First-principles data

We ran TM on CoRhAg (Pmm2) (remark: doubtful: it includes the strain energy of another functional's geometry) and found that its formation energy per atom is 0.21 eV per atom. When PtCo4 (I4/m) is calculated with DFT (PBEsol), the average volume per atom is 11.4 Å³ per atom. When TlLiBr₂Cl₂ (P2₁/m) (2 + 2 superlattice) is calculated with rev-vdW-DF2, the crystallographic density D_x is 4.668 g cm⁻³, the mean distance to the closest neighbouring atom is 2.589 Å, the cell parameter a is 6.574 Å, the unit cell dimension b is 3.970 Å, the unit cell dimension c is 12.06 Å and the conventional-cell β is 91.79 degrees. We ran DFT (PBEsol) on PtCo₂Ti (P4/mmm) and found that its average volume per atom is 12.4 Å³ per atom. We ran DFT-LDA on molybdic anhydride (MoO₃) (P6₃) and found that its average volume per atom is 11.5 Å³ per atom. Measurements on MoO3 (Pnma) find a volume of 12.69 Å³/atom (diffraction). We ran OFR2 on Ni₂Pd₂Fe₆CoMn (Pm) (1 + 1 superlattice) and found that its total magnetic moment per atom is 1.86 μ_B/atom. When AgAu₂RhMg₄ (R3̄m) is calculated with BLYP, the density of electronic states g(E) within roughly 0.4 eV on either side of the Fermi level is 0.330 states/eV per atom. We ran WC on ZnTiHfN (P2/m) (1 + 1 superlattice) and found that its density of electronic states g(E) within roughly 0.4 eV on either side of the Fermi level is 0.509 states/eV per atom. We ran DFT-LDA on ordered Si₀.₅Ge₀.₅SeS (P1) (1 + 1 superlattice) and found that its computed bandgap energy is 1.79 eV. We ran DFT (PBEsol) on Ni2BC (Amm2) (1 + 1 superlattice) and found that its density of electronic states g(E) within roughly 0.4 eV on either side of the Fermi level is 0.495 states/eV per atom, its modulus of rigidity (Hill average) is 49.02 GPa, its aggregate Young's modulus Y (VRH) is 138.7 GPa, its largest normal-mode wavenumber at the simulation cell's Brillouin-zone center is 992.9 1/cm, its ν_H is 0.414 and its isotropic aggregate V_P is 6.729 km s⁻¹. When Pt₃Rb₂Se₂S₂ (Cmmm) (2 + 2 superlattice) is calculated with WC (remark: doubtful: it includes the strain energy of another functional's geometry), the formation energy per atom is -0.69 eV per atom. We ran DFT (PBEsol) on CoNiPt2 (Pmmm) (2 + 2 superlattice) and found that its formation energy per atom is -0.09 eV per atom. We ran rMS-RPBEl on cubic vanadium(IV) carbide and found that its formation energy per atom is -0.48 eV per atom. In the lab, it shows a formation enthalpy of -100.9 kJ/mol (NaCl type). When LiNaTa2Se6 (Amm2) is calculated with DFT (PBEsol), the electron band mass is 0.66 m_0. When AuB2 (P6/mmm) is calculated with WC, the computed bandgap energy is 0.00 eV. We ran PET-OMat-S (machine-learned potential) on RuFeV₂ (Pmma) (4 + 4 superlattice) and found that its formation energy per atom is -0.17 eV per atom. We ran PET-OMAD-S (machine-learned potential) on Lu₂SrH₈ (P4/mmm) and found that its formation energy per atom is -0.32 eV per atom. When SnW₃ (Pm3̄n) is calculated with optPBE-vdW, the density of electronic states g(E) within roughly 0.4 eV on either side of the Fermi level is 0.545 states/eV per atom. When CuCaBaLiO₄ (Pmmm) (1 + 1 superlattice) is calculated with SCAN, the computed bandgap energy is 0.70 eV. We ran DFT (r2SCAN) on Cu₃PdMg₂ (R3̄m) and found that its density of electronic states g(E) within roughly 0.4 eV on either side of the Fermi level is 0.320 states/eV per atom. We ran PBEsol+DMFT on PdNiNb (Pmmm) (1 + 1 superlattice) and found that its largest screened d-shell local moment in the paramagnetic phase is 0.143 Bohr magnetons, its largest instantaneous d-shell moment m_inst is 1.758 Bohr magnetons and its mass enhancement factor is 1.281. When rock-salt zirconium(IV) carbide is calculated with DFT (PBEsol), the density of electronic states g(E) within roughly 0.4 eV on either side of the Fermi level is 0.166 states/eV per atom, the modulus of rigidity (Hill average) is 171.0 GPa, the aggregate Young's modulus Y (VRH) is 413.5 GPa, the elastic stiffness coefficient c11 is 499.2 GPa, the elastic stiffness coefficient c12 is 105.2 GPa and the elastic stiffness coefficient c44 is 155.6 GPa. Measurements on it find a shear modulus of 172 GPa (single crystal, 298 K), a Young's modulus of 410 GPa (cubic), a C11 of 472 GPa (rock salt, single crystal), a C12 of 98.7 GPa (rock salt, single crystal) and a C44 of 159.3 GPa (single crystal, 298 K, carbon-deficient, ZrC0.89 to ZrC0.94). When BaSiGe (P2/m) (1 + 1 superlattice) is calculated with DFT (r2SCAN), the crystallographic density D_x is 4.925 g cm⁻³, the mean distance to the closest neighbouring atom is 2.756 Å, the cell parameter a is 5.395 Å, the unit cell dimension b is 4.139 Å, the unit cell dimension c is 7.188 Å and the conventional-cell β is 90.01 degrees. When ZrNbMo2SiGe (Pm) (1 + 1 superlattice) is calculated with r2SCAN+D3(BJ)-ATM, the formation energy per atom is -0.58 eV per atom.